First-principles data

Within PBE+D3(BJ), Ga2TeSe in P63mc is found to have a mean atomic volume of 27 Å3/atom.
PdNiGe₂ in Pmn2₁ was studied in PET-OMat-S (machine-learned potential), where its mean atomic volume equals 15 Å3/atom.
vacancy-ordered double perovskite Cs₂PtCl₆ in Fm3̄m was studied in PBEsol, where its mean atomic volume equals 30 Å3/atom. In the lab, it shows a volume of 29.35 Å³/atom (diffraction).
Within PBE+D3(BJ), Bi₂Sb₂STe₅ in Pm is found to have a mean atomic volume of 31 Å3/atom.
Within MACE-MPA-0 (machine-learned potential), TlGaSe₂ in I4/mcm is found to have a mean atomic volume of 28 Å3/atom. Measurements on it find a volume of 26.01 Å³/atom (diffraction).
Within LDA, ordered Al₀.₅Ga₀.₅P in P4̄m2 is found to have a mean atomic volume of 20 Å3/atom.
TaWSi4 in Cmmm was studied in PET-OMat-S (machine-learned potential), where its mean atomic volume equals 14 Å3/atom.
Within PBEsol, Al2InGaSb4 in P-42m is found to have a mean atomic volume of 30 Å3/atom.